Computed values

r²SCAN run on NiH in Pm-3m, cubic finished: formation energy = 0.04 eV per atom; vs lab value: NiH (Fm-3m): formation enthalpy = -4.4 kJ/mol
r²SCAN+U run on Cs3NiO2(SeO3) in P-1, triclinic finished: magnetic moment = 0.00 μB per atom
r²SCAN run on Sr2Fe3RhSi4 in P-4m2, tetragonal finished: largest atomic moment = 2.45 μB, magnetisation = 0.00 T, size of the spin polarisation at Fermi level = 0.0 %, lead of parallel spins over the best other order = -10 meV per magnetic atom
r²SCANh run on Ra2AcSbO6 in I4/m, tetragonal finished: calculated least direct gap = 5.19 eV, density = 8.66 g/cm³, energy above competing phases = -69 meV/atom
PBEsol run on YFe2Ge2 in I4/mmm, tetragonal finished: magnetic moment = 0.00 μB per atom
r²SCAN+U run on AgMn2F5 in Imm2, orthorhombic finished: density = 4.84 g/cm³, energy above competing phases = 43 meV/atom
r²SCAN run on CdSeO4 in Cmcm, orthorhombic finished: density = 4.94 g/cm³, energy above competing phases = -34 meV/atom, cohesive energy = 3.49 eV/atom
r²SCAN run on Na2CaCu3O6 in C2/m finished: formation energy = -1.42 eV per atom
HSEsol run on NaLiTe in P-62m, hexagonal finished: calculated least direct gap = 3.08 eV, density = 3.65 g/cm³, energy above competing phases = 25 meV/atom
r²SCAN run on Ag5Ni2Sb2O10 in C2/m finished: volume = 13.8 Å³ per atom
HSE06 run on Pd3Se2S4 in P21/c finished: calculated least direct gap = 1.79 eV
r²SCAN+U run on TlFeF4 in P4/mbm finished: calculated least direct gap = 3.40 eV
r²SCAN linear response run on infinite-layer BaCuO2 finished: Curie-Weiss temperature by linear response = -328 K
HSE06 run on Ca3AsCl3 in Pm-3m, cubic finished: calculated band gap = 2.76 eV
r²SCAN with independent particles and HSE06's gap, at 589 nm run on K5Th2F13 in Amm2, orthorhombic, gap: HSE06, wavelength: 589, thickness: 500 finished: refractive index at 589 nm, if that lies below the direct gap = 1.49, birefringence at 589 nm, if that lies below the direct gap = 0.003
r²SCAN run on CsGaO2 in Fd-3m, cubic finished: volume = 18.6 Å³ per atom
PBE run on Pb3Th2Cl14 in C2, monoclinic finished: volume = 66.2 Å³ per atom
HSE06 run on CoF4 in I4_1md, tetragonal finished: calculated band gap = 3.18 eV
r²SCAN+U run on Ba2Fe4Cr2O11 in C2, monoclinic finished: formation energy = -2.20 eV per atom
r²SCAN+rVV10 run on PbPdTe in P2_13, cubic finished: density = 9.92 g/cm³, cohesive energy = 3.74 eV/atom, states at Fermi level = 0.302 per eV per atom
PBE run on NaAsS2 in P21/c finished: volume = 24.7 Å³ per atom; vs lab value: volume = 23.13 Å³/atom (diffraction)
PBE run on HoB2C in Pbam, orthorhombic (remark: 4f moments left out) finished: magnetic moment = 0.00 μB per atom
r²SCAN+rVV10 run on Cs2Mn3Te4 in Ibam, orthorhombic finished: magnetic moment = 0.00 μB per atom
r²SCAN run on KSbTe2 in R-3m, rhombohedral finished: electronic permittivity by r2SCAN = 11.75